Within MACE-MPA-0+D3(BJ) (machine-learned potential), B4N3P (P-6m2) is found to have a formation enthalpy of -0.39 eV per atom.
Within HSE06@PBE, chalcopyrite beryllium silicon nitride (-1.6% axial strain in the [001] direction) is found to have a computed band gap Eg of 4.70 eV.
cubic SrZrO3 (Pm-3m) (at 5 GPa, started as Pm-3m) was studied in rigid-ion Morse (force field), where its cell volume per atom equals 14.0 Å³ per atom. Experiment gives SrZrO3 (Pnma) at ambient pressure a volume of 13.79 Å³/atom (diffraction).
Fe2Co3Ni (P3m1) ((11-20)-plane biaxial strain: +1.5%) was studied in PBE, where its (11-20) out-of-plane strain equals -1.260 %.